Computed values

## Mg3Fe9O16 (C222)
PBE+U results
formation energy: -2.0 eV/atom

## PdNiZn2 (P4/mmm)
GGA-PBEsol results
density of states within about 0.2 eV of the Fermi level: 0.426 states/eV per atom
mean Fermi velocity: 5.661 10⁵ m/s

## TiO2(B), +0.8% (001) biaxial strain
GFN1-xTB (tight binding) results
remark: doubtful
electron effective mass: 2.55 m_e
observed: unstrained TiO2 (anatase, I41/amd): electron mass = 1 m_e (smallest effective mass, slightly oxygen-deficient)

## KLi6BiO6 (R-3m), +1% uniaxial strain along [1-100]
GGA-PBE results
mean transverse strain: -0.282 %

## FeNi3B2 (Fmm2), +3% [010] uniaxial strain
r²SCAN results
remark: not the ground state
magnetic moment: 0.5 μB/atom

## Nb2FeGe4 (Cmcm)
GGA-PBE results
largest spin moment on one atom: 2.530 μB

## YAl3O6 (R3)
PET-OMat-S (machine-learned potential) results
volume: 10 Å³/atom

## SrSc2NbO6 (R32)
GGA-PBE results
density of states within about 0.2 eV of the Fermi level: 0.486 states/eV per atom

## IrCuHg2 (P4/mmm)
GGA-PBE results
remark: doubtful
lattice constant c: 7.088 Å

## Zr2VWSe8, sheet
GGA-PBEsol results
remark: not the ground state; doubtful
magnetic moment: 0.2 μB/atom

## LaLuO3 (Pnma)
GGA-PBE results
volume: 15 Å³/atom

## Sc2Sn2S5, ultrathin sheet, using the Sc2Ge2S5 cell parameters
WC results
work function: 5.8 eV

## Ni2Ag3Cu2Ga (Pmmm), -3% (001) biaxial strain
GGA-PBE results
remark: doubtful
mean in-plane stress, positive in tension: -3.662 GPa

## ZrTiSn2S8, ultrathin sheet
GGA-PBEsol results
lattice constant a: 6.193 Å
lattice constant b: 7.231 Å
mean distance to the nearest neighbour: 2.463 Å
height between the outermost atoms: 2.936 Å

## HfO2 (P42/nmc)
revPBE results
energy relative to the P21/c structure: 60.86 meV/atom

## PbSO3 (P21/m), +2% [001] uniaxial strain
GGA-PBEsol results
volume: 15 Å³/atom
observed: unstrained PbSO3 (P21/m): volume = 14.77 Å³/atom (diffraction)

## GaAlP2 (P3m1), +2.4% (11-20) biaxial strain
GGA-PBEsol results
hole mass (harmonic mean over directions): 0.276 m_e

## Pd2NiF6 (Cmce)
PBE+U results
lattice constant a: 16.44 Å
lattice constant b: 6.518 Å
lattice constant c: 4.754 Å

## GaAlAsSb (Pmm2)
PET-MAD-S 1.6 (machine-learned potential) results
shear modulus (Hill average): 33.56 GPa
Young's modulus (Hill average): 84.49 GPa

## ZrSiC2 (P63mc), +1.2% (0001) biaxial strain
GGA-PBEsol results
volume: 13 Å³/atom

## Al2NiCu (Fm-3m)
GGA-PBE results
remark: without LO-TO splitting
highest zone-center phonon: 302 cm-1

## CdI2-type PtO2, +3.6% (0001) biaxial strain
PBE+D3(BJ) results
lowest optical phonon at the zone centre (negative if imaginary): 467.5 cm⁻¹
mean electronic relative permittivity: 10.28

## TaPtTe4 (P2/m)
PBE+D3(BJ) results
mean distance from the Te site to its 3 nearest neighbours: 2.750 Å

## Al4ZrC4 (P-3m1), +1.5% [11-20]/[0001] shear strain
r²SCAN results
density of states within about 0.4 eV of the Fermi level: 0.104 states/eV per atom
energy relative to the unstrained cell: 1.026 meV/atom
shear stress: 1.877 GPa